Al4PAs2Sb (I-42m)
functional: SCAN
reciprocal of the direction-averaged inverse hole effective mass: 0.313 m₀

RuCrZrV (P4mm)
functional: rev-vdW-DF2
remark: doubtful: it includes the strain energy of another functional's geometry
ΔHf: -0.14 eV per atom

Mg2Cu3P (R-3m)
functional: DFT-HSE06
average volume per atom: 14.3 Å^3/atom

RhW4 (I4/mmm)
functional: MACE-MPA-0 (machine-learned potential)
bulk elastic modulus: 273 GPa

HfBaP2O8 (C2/m), +1.5% strain applied along the [001] axis
functional: DFT-HSE06
theoretical band gap: 6.78 eV

hexagonal ZrO (P-62m)
functional: DFT (LDA)
ΔHf: -3.11 eV per atom

PdAg2Cu (I4/mmm)
functional: DFT-r2SCAN
ΔHf: -0.01 eV per atom

LuClI2 (P21/m)
functional: rVV10
remark: doubtful
me*: 0.85 m₀

GaAl2P3 (Imm2)
functional: GFN1-xTB (tight binding)
average volume per atom: 21.7 Å^3/atom

Bi2SnSe2Te2 (R3m), +1.6% (0001) biaxial strain
functional: r2SCAN+rVV10
frequency of the lowest Γ-point optical mode (negative values denote imaginary frequencies): 29.57 1/cm

Li2GeS3 (Cc)
functional: DFT-r2SCAN
frequency of the lowest Γ-point optical mode (negative values denote imaginary frequencies): 81.07 1/cm
ε∞ (isotropic average): 4.369
long-wavelength refractive index n∞ averaged over polarisation directions: 2.090

HfCu2BaS4 (I222), at the lattice parameters of BaCu2HfSe4
functional: DFT-PBEsol
remark: without LO-TO splitting
highest Γ-point phonon frequency: 351 1/cm

MnZr2B4 (Immm)
functional: r2SCAN+rVV10
average DOS within approximately ±0.4 eV of the Fermi level: 0.432 states/eV per atom
spin polarization near EF: 14.82 %
maximum site-projected spin moment: 3.302 μB
E_mix (ref. Zr3B4 and Mn3B4, both Immm): 209.1 meV atom⁻¹

Sc2Nb2SnGe (Imma)
functional: DFT-r2SCAN
remark: doubtful: the cell and its end members may not have kept one structure
E_mix (ref. ScNbGe and ScNbSn, both P4/nmm): 24.16 meV atom⁻¹

Ga2InBAs4 (R3m), -0.8% (0001) biaxial strain
functional: DFT-HSE06
elastic strain energy: 1.381 meV atom⁻¹
⟨σ∥⟩ (tension positive): -1.288 GPa

PdCu2Sn2 (P-6m2)
functional: MS0
ΔHf: -0.18 eV per atom

IrTiP (F-43m), at p = 2 GPa
functional: DFT-r2SCAN
frequency of the lowest Γ-point optical mode (negative values denote imaginary frequencies): 258.9 1/cm

AlScYN3 (P3m1)
functional: DFT-r2SCAN
frequency of the lowest Γ-point optical mode (negative values denote imaginary frequencies): 146.7 1/cm
isotropic average of the lattice thermal conductivity tensor at 300 K: 6.849 W m-1 K-1
κ_lat ⊥ c at 300 K: 6.889 W m-1 K-1
lattice thermal conductivity κL along c at 300 K: 6.770 W m-1 K-1
Tr(κL)/3 at 300 K with zero isotopic mass variance: 6.850 W m-1 K-1

TaTiSi (I4/mmm)
functional: PET-OMAD-S (machine-learned potential)
highest zone-center phonon frequency of the computed cell: 379.2 1/cm

PbZr3Ba4O12 (Im-3m), +1.6% strain applied along the [111] axis
functional: DFT-HSE06
remark: without LO-TO splitting
highest Γ-point phonon frequency: 762 1/cm

CdHe2TiF6 (Fm-3m)
functional: DFT (LDA)
VRH Poisson's ratio: 0.367
polycrystalline longitudinal elastic wave velocity vl: 5.874 km s⁻¹
isotropic aggregate VS: 2.695 km s⁻¹
elastic Debye temperature θD: 384.4 K

CuGdOSe (P4/nmm), +2.25% strain applied along the [100] axis
functional: HSEsol
theoretical band gap: 2.23 eV

Al3InBAs5 (R3m)
functional: DFT-PBEsol
average volume per atom: 22.0 Å^3/atom

HgTe (F-43m), +2.4% (001) biaxial strain
functional: LAK
average volume per atom: 38.5 Å^3/atom
observed: unstrained HgTe (F-43m): volume = 33.50 Å³/atom (diffraction)

Sr2Sn4TeS5 (C2)
functional: DFT-PBEsol
ΔHf: -0.96 eV per atom

SnHgAu2SeTe3 (Cm)
functional: DFT-PBEsol
average volume per atom: 31.1 Å^3/atom

Ga2InSb3 (C2221)
functional: DFT-r2SCAN
theoretical smallest direct gap: 0.189 eV

CuTl2SbS4 (I-42m)
functional: DFT-r2SCAN
ΔHf: -0.24 eV per atom

Ga3In3NAs5 (Pmm2)
functional: DFT-HSE06
average volume per atom: 23.2 Å^3/atom

ScBa2SbO6 (Fm-3m), +2.25% (001) biaxial strain
functional: DFT-PBEsol
remark: without LO-TO splitting
highest Γ-point phonon frequency: 718 1/cm

InScS2 (P63/mmc)
functional: DFT-HSE06
remark: without LO-TO splitting
highest Γ-point phonon frequency: 377 1/cm

Al4AsSb3 (P3m1)
functional: BEEF-vdW
frequency of the lowest Γ-point optical mode (negative values denote imaginary frequencies): 43.21 1/cm